Calculated properties

When Mo5CuAl2 (space group P-4m2) is calculated with HSE06 hybrid DFT, the density of electronic states g(E) within roughly 0.4 eV on either side of the Fermi level is 0.430 states/eV per atom.
When a Si(In) center in Sc4InC2S (space group P-6m2) (on 1 of 4 sublattice sites) is calculated with r2SCAN+SOC, the density of electronic states g(E) within roughly 0.4 eV on either side of the Fermi level is 0.263 states/eV per atom.
We ran r2SCAN meta-GGA on Sn substituting for Fe (12-fold site) in Fe5Al8 (space group I-43m) (1 in 10) and found that its density of electronic states g(E) within roughly 0.4 eV on either side of the Fermi level is 0.394 states/eV per atom, its spin polarization ratio near the Fermi energy is -30.91 %, its cell spin magnetic moment is 14.12 μ_B and its largest local magnetic moment (spin contribution) is 2.091 μ_B.
When an Ag(Mo) center in molybdenum diphosphide (space group Cmc2_1) (Ag doping level: 25%) is calculated with r2SCAN meta-GGA, the density of electronic states g(E) within roughly 0.4 eV on either side of the Fermi level is 0.306 states/eV per atom.
When Y5C (space group R-3m) is calculated with DFT-LDA, the density of electronic states g(E) within roughly 0.4 eV on either side of the Fermi level is 1.256 states/eV per atom.
We ran HSE06 hybrid DFT on an Y(Sc) center in Sc2Pd8Te (space group P4/mmm) (on 1 of 6 sublattice sites) and found that its density of electronic states g(E) within roughly 0.4 eV on either side of the Fermi level is 0.213 states/eV per atom.
When LiZr3 (space group I4/mmm) is calculated with r2SCAN+SOC, the density of electronic states g(E) within roughly 0.4 eV on either side of the Fermi level is 1.037 states/eV per atom.
We ran r2SCAN+rVV10 on a neutral Fe vacancy in FeCoSi (space group P-62m) (27-atom cell) and found that its density of electronic states g(E) within roughly 0.4 eV on either side of the Fermi level is 0.573 states/eV per atom, its spin polarization ratio near the Fermi energy is -56.96 %, its cell spin magnetic moment is 25.93 μ_B and its largest local magnetic moment (spin contribution) is 2.838 μ_B.
We ran MS0 on Cr4AgZnTe4Se4 (space group Imm2) and found that its density of electronic states g(E) within roughly 0.4 eV on either side of the Fermi level is 0.244 states/eV per atom, its spin polarization ratio near the Fermi energy is 27.62 % and its largest local magnetic moment (spin contribution) is 3.062 μ_B.
We ran DFT (PBEsol) on a neutral V(Ca) center (next to 3 Ca, 1 In and 12 Rh) in Ca3Rh8In (space group Cm) (36-atom supercell) and found that its density of electronic states g(E) within roughly 0.4 eV on either side of the Fermi level is 1.084 states/eV per atom.
When TiCu2Al (space group Fm-3m) is calculated with HSE06 hybrid DFT, the density of electronic states g(E) within roughly 0.4 eV on either side of the Fermi level is 0.333 states/eV per atom.
We ran HSE12 on a Nb(Zr) center in HfZrTi2Si8 (space group Pmm2) (on 1 of 4 sublattice sites) and found that its density of electronic states g(E) within roughly 0.4 eV on either side of the Fermi level is 0.215 states/eV per atom.
We ran DFT (PBEsol) on Nb2V3Ru3 (space group Cmmm) and found that its density of electronic states g(E) within roughly 0.4 eV on either side of the Fermi level is 0.973 states/eV per atom and its V5Ru3–Nb5Ru3 mixing energy (Cmmm endmembers as reference) is 43.76 meV/atom.
We ran HSE12s on Ti15BiGa8N8 (space group P3m1) and found that its density of electronic states g(E) within roughly 0.4 eV on either side of the Fermi level is 0.362 states/eV per atom.
We ran r2SCAN+rVV10 on Zr substituting for Nb (next to 12 Cr, 3 Nb and 1 W) in Nb3WCr8 (space group P3m1) (1 in 9) and found that its density of electronic states g(E) within roughly 0.4 eV on either side of the Fermi level is 1.068 states/eV per atom.
When γ-nickel is calculated with r2SCAN meta-GGA, the density of electronic states g(E) within roughly 0.4 eV on either side of the Fermi level is 1.215 states/eV per atom, the spin polarization ratio near the Fermi energy is -74.06 % and the largest local magnetic moment (spin contribution) is 0.751 μ_B. As measured, it has an ordered moment of 0.62 μB (for Ni, neutron scattering).